Zr4TaNbSi4 (P4/m, #83); DFT (PBEsol); polycrystalline longitudinal sound velocity: 6.616 km s⁻¹; aggregate shear-wave velocity V_S: 3.955 km s⁻¹; θ_D^el: 503.9 K
FrAlPo2 (C2/c); DFT (PBEsol); electron effective mass m*: 0.14 m0
Ti8Ta (110) surface (I4/mmm, #139), 12.2 Å slab; r²SCAN+D3(BJ)-ATM; work function Φ: 4.17 eV
Al2Ga6TeS5Se2 (Cm, #8); r²SCAN+D3(BJ) (remark: doubtful: it includes the strain energy of another functional's geometry); enthalpy of mixing ΔH_mix from the P3m1 end members AlGa3Te3Se and AlGa3S3Se: 16.48 meV per atom
BaFe2F8 (C2), neutral F vacancy (site 2 of 4), 33-atom cell; HSE06 hybrid DFT; calculated largest gap near E_F: 1.784 eV; calculated ε(lowest unoccupied) − ε(highest occupied): 0.134 eV; total spin moment per cell: 1 μB; max. atomic spin moment m_s: 4.223 μB
Ta4W3Mo4 (C2/m, #12); r2SCAN meta-GGA; density of states within about 0.4 eV of the Fermi energy: 0.526 states/eV per atom
Mg2LaPd (Cmcm, #63); r2SCAN meta-GGA; density of states within about 0.4 eV of the Fermi energy: 0.541 states/eV per atom
ZnOsF6 (R-3), Nb substituting for Os, 1 in 4; r²SCAN+D3(BJ)-ATM; total spin moment per cell: 5.001 μB
YNiGe2 (001) surface (Cmcm, #63), 8.3 Å slab; MACE-MPA-0 (machine-learned potential); surface energy γ: 1.01 J m⁻²
Ag2TeS2Se (Cmc2_1, #36); DFT (PBEsol); average volume per atom: 25.4 Å³ per atom
BaSrGeS4 (P2_1/m, #11); rev-vdW-DF2 (remark: doubtful: it includes the strain energy of another functional's geometry); ΔH_f: -1.59 eV atom⁻¹
MgTi2Nb (110) surface (P4/mmm, #123), 11.7 Å slab; HSE06 hybrid DFT; calculated band gap: 0.00 eV
CaGaSn (P6_3/mmc, #194), V_Ga[0], supercell size: 36 atoms, reference: pure elements; DFT (PBEsol); defect formation energy: 0.94 eV
IrCo2Pt (P4/nmm), Ag substituting for Pt, 1 in 8; DFT (PBEsol); substitutional energy: 1.11 eV
Ba4Ag2N, (010) film, about 12 Å thick (on the ordered crystal's own axes), with Pb for the outermost Ba; r2SCAN meta-GGA; work function Φ: 2.90 eV
Zr5Fe4Rh (P4/mmm); PBEsol+DMFT; largest long-lived d-shell local moment in the paramagnetic state: 0.548 μB; largest equal-time local magnetic moment of any d shell: 1.789 μB; quasiparticle mass renormalisation: 1.675
GaSb (0001) surface (R-3m, #166), 14.2 Å slab; HSE12s; calculated band gap: 0.00 eV; vs measured: bulk GaSb (sphalerite, F-43m): band gap 0.72 eV (at Γ)
BaPbCl4 (101) surface (P4/mmm, #123), 16.3 Å slab; DFT (PBEsol); IP: 6.89 eV
ScTiNi (001) surface (Pnma, #62), 7.3 Å slab; DFT (PBEsol); density of states within about 0.2 eV of the Fermi energy: 1.377 states/eV per atom
ordered Sn0.125Ge0.5625Si0.3125 (Cm, #8); r2SCAN meta-GGA; density of states within about 0.4 eV of the Fermi energy: 0.067 states/eV per atom
Ca8Bi3AsO2 (Amm2, #38); SevenNet-l3i5+D3(BJ) (machine-learned potential); compression modulus: 48 GPa
TaNb2Al (110) surface (P4/mmm, #123), 7.2 Å slab; r²SCAN+SOC; surface energy γ: 2.33 J m⁻²
ScAgGa (100) surface (Immm, #71), 6.7 Å slab; r2SCAN meta-GGA; density of states within about 0.2 eV of the Fermi energy: 0.922 states/eV per atom
CsB3H3 (Fm-3m, #225), V_B[0], supercell size: 28 atoms, reference: pure elements; r2SCAN meta-GGA; defect formation energy: 3.18 eV
VPd5Au2 (I4/mmm, #139), Pd_V[0], supercell size: 32 atoms, reference: pure elements; r2SCAN meta-GGA (remark: doubtful: a missing or small moment may come from starting with too little spin, or none); defect formation energy: 0.71 eV
Sc5As4S (100) surface (I4/m, #87), 8.5 Å slab; r2SCAN meta-GGA; work function Φ: 3.84 eV
Ra2LaOsO6 (110) surface (Fm-3m, #225), 6.1 Å slab; HSE06 hybrid DFT (remark: not the ground state); IP: 3.55 eV
RuAl2 (I4/mmm, #139), Pb_Ru, 6.25% Pb doping; HSE03; calculated largest gap near E_F: 0.226 eV; calculated ε(lowest unoccupied) − ε(highest occupied): 0.000 eV; vs measured: undoped RuAl2 (Fddd): band gap 0.3 eV (polycrystal, 95% dense, Arrhenius fit of resistivity above 500 K)
Co3Si (311) surface (Pm-3m, #221), 10.4 Å slab; MACE-MPA-0 (machine-learned potential); surface energy γ: 2.45 J m⁻²
YAlN2 (010) surface (Pna2_1, #33), 14.0 Å slab; DFT (PBEsol); surface energy γ: 1.54 J m⁻²
SrAg2SbAs (100) surface (P4/nmm, #129), 6.9 Å slab; HSE06 hybrid DFT; work function Φ: 4.36 eV
Mo3Co2N (P4132), neutral Mo vacancy, 24-atom cell, from the pure elements; DFT (PBEsol); defect formation energy: 2.56 eV